alpha-Ti; MS2; near-Fermi-level density of states (DOS, window half-width ≈ 0.2 eV) 0.902 states/eV per atom; mean Fermi velocity ⟨v<sub>F</sub>⟩ 3.163 10⁵ m/s
B20 FeSi; vdW-DF; volume 11.5 Å3/atom
YP (Fm-3m, No. 225); optB86b-vdW; near-Fermi-level density of states (DOS, window half-width ≈ 0.2 eV) 0.109 states/eV per atom
ordered Sn<sub>0.2</sub>Si<sub>0.8</sub>C (P3m1, No. 156); DFT (PBE) (remark: without LO-TO splitting); highest Γ-point phonon frequency 905 cm^-1
TiSi2TaC4 (P3m1), -0.8% biaxial strain in the (11-20) plane; BLYP; near-Fermi-level density of states (DOS, window half-width ≈ 0.2 eV) 0.290 states/eV per atom
Fe<sub>2</sub>CoPd (Cmmm, No. 65), +2% biaxial strain parallel to (010); PET-OMat-S (machine-learned potential); volume 12.8 Å3/atom
NaCl-type NaH, -2.4% axial strain in the [001] direction; DFT (PBEsol); strain energy 1.207 meV atom⁻¹; uniaxial stress (tension positive) -1.138 GPa
ordered In<sub>0.6</sub>Al<sub>0.4</sub>As (Imm2, No. 44); DFT (PBEsol); volume 25.9 Å3/atom
Sn<sub>6</sub>PbSi<sub>3</sub> (Cm, No. 8), -4.5% axial strain in the [100] direction; r2SCAN meta-GGA; longest Pb bond length in the first coordination shell 2.896 angstrom; average strain perpendicular to the loading direction 1.032 %
VWSi4 (Cmmm); rSCAN; theoretical electronic band gap 0.00 eV
ordered HfS<sub>0.25</sub>Se<sub>1.75</sub> (P3m1, No. 156); DFT (PBEsol); theoretical electronic band gap 0.28 eV
VFe<sub>2</sub>P<sub>2</sub> (Pbcm, No. 57); DFT (PBE); theoretical k-mesh bandgap (can be wider than the actual bandgap, values under 0.1 eV given as 0) 0.00 eV
Cu2WS2Se2 (Fmm2), at 4 GPa; r²SCAN+rVV10; theoretical smallest valence-to-conduction band gap at the same k-point 1.333 eV
rock-salt ZnO; BLYP; heat of formation -1.27 eV per atom [experiment: ZnO (P63mc): formation enthalpy = -348.28 kJ/mol (298.15 K)]
3C-Ag; PET-MAD-S 1.6 (machine-learned potential); volume 17.5 Å3/atom [experiment: volume = 17.06 Å³/atom (diffraction)]
ThGa<sub>2</sub> (I4<sub>1</sub>/amd, No. 141), -0.8% biaxial strain parallel to (001); r2SCAN meta-GGA (remark: without LO-TO splitting); highest Γ-point phonon frequency 264 cm^-1
InVO<sub>4</sub> (I4<sub>1</sub>/a, No. 88), -0.75% axial strain in the [110] direction; MACE-MPA-0 (machine-learned potential); strain energy 0.099 meV atom⁻¹; uniaxial stress (tension positive) -0.384 GPa
rock-salt LaN (Fm-3m, No. 225); DFT (PBEsol); G<sub>H</sub> 69.69 GPa; Young's modulus E in the Hill approximation 177.2 GPa; elastic constant C<sub>11</sub> 220.9 GPa; elastic constant C<sub>12</sub> 83.39 GPa; elastic constant C<sub>44</sub> 70.32 GPa; ν<sub>H</sub> 0.272
cubic CsPbCl3 (Pm-3m); PBE0@PBE; theoretical smallest valence-to-conduction band gap at the same k-point 3.522 eV
PbTi<sub>2</sub>SiO<sub>6</sub> (P4/mmm, No. 123); MACE-MPA-0 (machine-learned potential); volume 12.1 Å3/atom
SnGe<sub>3</sub>SSe<sub>3</sub> (Pm, No. 6); rev-vdW-DF2; shortest Se–X distance (X in the first shell) 2.576 angstrom; longest Se bond length in the first coordination shell 2.837 angstrom
wurtzite InSb (P63mc), +0.8% biaxial strain in the (0001) plane; MACE-MPA-0+D3(BJ) (machine-learned potential); lowest Γ-point phonon frequency excluding acoustic modes (imaginary reported as negative) 33.06 cm^-1
AgIn<sub>2</sub>Au (Cmmm, No. 65); PET-OMat-S (machine-learned potential); lowest Γ-point phonon frequency excluding acoustic modes (imaginary reported as negative) -44.49 cm^-1
ZnCl2, sheet, +1% biaxial strain in its plane; HSE06@PBE; theoretical electronic band gap 5.85 eV